First-principles data

formula, space group, case, functional, remark, result, expt.
Al1 K1 S2, I-4m2, -, r2SCAN, -, formation energy from the elements -1.46 eV per atom, -
ordered YInSe2.5S0.5, Cm, -3% uniaxial deformation along [001], r2SCAN+D3(BJ), -, mean atomic volume 27.8 Å^3/atom, -
F6 Sc1 Tl1, R-3, "under uniaxial strain of +3.6% in the [0001] direction, other dimensions fixed", M06-SX, -, "calculated direct gap E_g,dir 6.998 eV", -
Ga1 Ni4 Zr1, F-43m, -, PBEsol, -, bulk modulus B_0 192 GPa, -
Ge2In2Te5, P-3m1, -, LDA, without LO-TO splitting, ω_max(Γ) 189 1/cm, -
Te1 Zn1, -, +1% uniaxial deformation along [111], CAM-B3LYP, -, "calculated direct gap E_g,dir 4.677 eV", unstrained Te1 Zn1 (F-43m): band gap = 2.39 eV (2 K)
Mo1 Ni1 Si2, P4/nmm, -, r2SCAN, -, calculated density 6.764 g/cc; average distance from each atom to its closest neighbor 2.391 Å; length of lattice vector a 3.481 Å; unit cell dimension c 8.542 Å; average Mo-site bond length (12 nearest neighbors) 2.719 Å, -
CaCu2SiO4, I-42m, -, r2SCAN, -, mean atomic volume 11.6 Å^3/atom, -
CsNbO3, P4mm, -, TPSSh, -, calculated band gap 2.52 eV, -
Pb3Sn2SeTe4, R-3m, "+1.6% biaxial strain in the (11-20) plane, other dimensions held", r2SCAN+rVV10+SOC, -, calculated band gap 0.00 eV, -
ZrPb2, Cmcm, -, MACE-MPA-0 (machine-learned potential), -, lowest zone-center optical phonon frequency (negative if imaginary) 30.82 1/cm, -
TiRh2Li, P4/mmm, -, r2SCAN+rVV10, -, density of states within about 0.2 eV of the Fermi energy 0.395 states/eV per atom; average Fermi velocity 5.948 10⁵ m/s, -
MgGeP2, P-4m2, -1.5% uniaxial strain along [100], PBEsol, -, lowest zone-center optical phonon frequency (negative if imaginary) 86.28 1/cm, -
WAu4, R-3m, -, EAM (force field), -, shear modulus (VRH average) 30.72 GPa; Hill-averaged Young's modulus 86.81 GPa; single-crystal elastic constant C11 230.8 GPa; single-crystal elastic constant C12 150.2 GPa; single-crystal elastic constant C13 129.2 GPa; single-crystal elastic constant C33 222.2 GPa, -
Au1 In1 Te2, P1, (001)-plane biaxial strain: -0.8%, r2SCAN, doubtful, average electronic part of the relative permittivity 10.06; long-wavelength index of refraction (isotropic average) 3.172, "Au1 In1 Te2 (amorphous): refractive index = 3.8 (film, at 650 nm)"
Ca2TeI2, R-3m, -, optB88-vdW, -, hole effective mass (harmonic mean over directions) 0.569 m₀; shear modulus (VRH average) 10.70 GPa; Hill-averaged Young's modulus 27.13 GPa; single-crystal elastic constant C11 44.08 GPa; single-crystal elastic constant C12 12.14 GPa, -